{"formula": "α-silicon nitride", "xc": "vdW-DF-cx", "theoretical minimum direct band gap [eV]": 4.644, "lab value": "optical gap 5.6 eV (powder, diffuse reflectance edge)"}
{"formula": "monoclinic N4NbTaTi2", "sg": "P2/m", "xc": "PBE", "d_min(Ti–first shell) [Å]": 2.125, "longest center-to-vertex distance in the Ti coordination polyhedron [Å]": 2.149}
{"formula": "hexagonal NaOTl", "sg": "P6_3mc", "xc": "GW (G0W0 from PBE)", "theoretical minimum direct band gap [eV]": 2.138}
{"formula": "tetragonal C2MoTi", "sg": "P4/mmm", "case": "lattice parameters set to TiZrC2 values", "xc": "PBEsol", "average nearest-neighbor distance [Å]": 2.246, "average of the 6 shortest interatomic distances from the Mo site [Å]": 2.253}
{"formula": "VN", "sg": "P63mc", "case": "at 9 GPa", "xc": "PBEsol", "theoretical density [g/cm^3]": 5.380, "average nearest-neighbor distance [Å]": 1.831, "closest interatomic contact involving vanadium [Å]": 1.831, "lab value": "VN (Fm-3m) at ambient pressure: density 6.1 g/cm³ (300 K)"}
{"formula": "hexagonal Ge3La3Sc", "sg": "P-6m2", "case": "at 3 gigapascals", "xc": "LAK", "remark": "doubtful", "DOS within ~0.2 eV of EF [states/eV per atom]": 0.227}
{"formula": "tetragonal Mg2O3Zn", "sg": "I4/mmm", "case": "+4.5% shear deformation between [001] and [110]", "xc": "GW (G0W0 from PBEsol)", "theoretical band-gap energy [eV]": 4.4}
{"formula": "RuIr", "sg": "P4/mmm", "xc": "r2SCAN", "remark": "without LO-TO splitting", "highest Γ-point phonon frequency [cm^-1]": 174}
{"formula": "hexagonal ReSeTe", "sg": "P-6m2", "xc": "PBE+D3(BJ)", "volume per atom [A^3/atom]": 22}
{"formula": "monoclinic Cl8HfZr", "sg": "P2", "xc": "PBE+D3(BJ)", "volume per atom [A^3/atom]": 27}
{"formula": "cubic tantalum carbide", "sg": "Fm-3m", "case": "lattice parameters set to VC values", "xc": "PBE", "average nearest-neighbor distance [Å]": 2.079, "average of the 6 shortest interatomic distances from the Ta site [Å]": 2.079}
{"formula": "KNaH2", "sg": "P4/mmm", "case": "+3% shear strain between [110] and [001]", "xc": "PET-OMat-S (machine-learned potential)", "remark": "without LO-TO splitting", "highest Γ-point phonon frequency [cm^-1]": 796}
{"formula": "15R-silicon carbide", "case": "-1% isotropic strain within the (0001) plane", "xc": "PET-OMat-S (machine-learned potential)", "volume per atom [A^3/atom]": 10, "lab value": "unstrained SiC (P3m1): volume 10.33 Å³/atom (diffraction)"}
{"formula": "orthorhombic BiInMn3Ti3", "sg": "Amm2", "xc": "PET-OMat-S (machine-learned potential)", "remark": "without LO-TO splitting", "highest Γ-point phonon frequency [cm^-1]": 266}
{"formula": "hexagonal AgAsBa", "sg": "P6_3/mmc", "xc": "r2SCAN", "K0 [GPa]": 50}
{"formula": "hexagonal BiNa6Sb", "sg": "P-6m2", "case": "uniaxial [1-100] strain of +1%, laterally clamped", "xc": "PET-MAD-S 1.6 (machine-learned potential)", "lowest Γ-point phonon frequency excluding acoustic modes (imaginary reported as negative) [cm^-1]": 35.36}